With PBE0, we obtain for Ta<sub>2</sub>Sr<sub>2</sub>Cs<sub>5</sub>O<sub>8</sub>F<sub>3</sub> [R-3m] a formation energy from the elements of -2.8 eV per atom.
With r2SCAN meta-GGA, we obtain for ThHfO4 [I41/a] a V/N of 13 Å³ per atom.
Calculations on GeRuIrTe<sub>3</sub> [Pca2<sub>1</sub>] with r2SCAN meta-GGA yield a total magnetic moment per atom of 0.0 μ_B/atom.
Calculations on Li2Bi4I [R-3m] with r2SCAN+rVV10 yield a bulk modulus of 25 GPa.
Calculations on the (110) surface of BaBeGeO4 [Pna21] with r2SCAN meta-GGA yield a surface energy per unit area of 0.8 J/m².
With r2SCAN meta-GGA, we obtain for the SnCrF<sub>7</sub>(110) surface [C222<sub>1</sub>] an adsorption energy of CO calculated with this run's functional of -0.92 eV and an internal bond length r of CO(ads) of 1.118 Å.
With HSE06 hybrid DFT, we obtain for Cu<sub>2</sub>S [P4<sub>3</sub>2<sub>1</sub>2] a calculated VBM–CBM gap of 1.7 eV. Measurements on Cu2S (chalcocite, P21/c) find a band gap of 1.2 eV (direct).
With r2SCAN meta-GGA, we obtain for Y<sub>7</sub>Li<sub>3</sub>Ge<sub>2</sub>S<sub>8</sub> [P-1] a V/N of 22 Å³ per atom.
With r2SCAN meta-GGA, we obtain for CaAlTaO5 [P21/c] a clamped-ion dielectric permittivity ε(∞) of 3.66, a min ω<sub>opt</sub>(Γ) of 19 cm⁻¹ and an ω<sub>max</sub>(Γ) with LO–TO splitting of 943 cm⁻¹.
Calculations on Zr<sub>5</sub>TlB<sub>8</sub>Bi [P-6m2] with r2SCAN+rVV10 yield a mass per unit volume of 7.96 g/cm^3, a signed distance to the hull of all other phases (positive above) of 46 meV/atom, an atomisation energy per atom of 6.57 eV per atom and a DOS(E<sub>F</sub>) of 0.19 per eV per atom.
Calculations on AuZn<sub>2</sub>YO<sub>4</sub> [P-3m1] with r2SCAN meta-GGA yield a V/N of 14 Å³ per atom.
With HSE06 hybrid DFT, we obtain for Ga5Al4SbAs8 [Imm2] a calculated smallest valence-to-conduction band separation at the same k-point of 1.24 eV and a mass per unit volume of 4.61 g/cm^3.
With r2SCAN meta-GGA, we obtain for the (0 0 1) surface plane of LiBaSrMg₂AlN₄ [P2₁/m, monoclinic] a surface energy per unit area of 0.8 J/m².
Calculations on Mg<sub>3</sub>Ba<sub>2</sub>F<sub>10</sub> [C2/m] with r2SCAN meta-GGA yield a mass per unit volume of 4.51 g/cm^3, a signed distance to the hull of all other phases (positive above) of -3 meV/atom and an atomisation energy per atom of 5.19 eV per atom.
With r2SCAN+rVV10, we obtain for GaCsSe<sub>3</sub> [P2<sub>1</sub>/c] a bulk modulus of 15 GPa.
Calculations on Bi<sub>3</sub>Ag<sub>25</sub>O<sub>18</sub> [P-3] with r2SCAN meta-GGA yield a V/N of 16 Å³ per atom. As measured, Bi3Ag25O18 (P-3) has a volume of 15.77 Å³/atom (diffraction).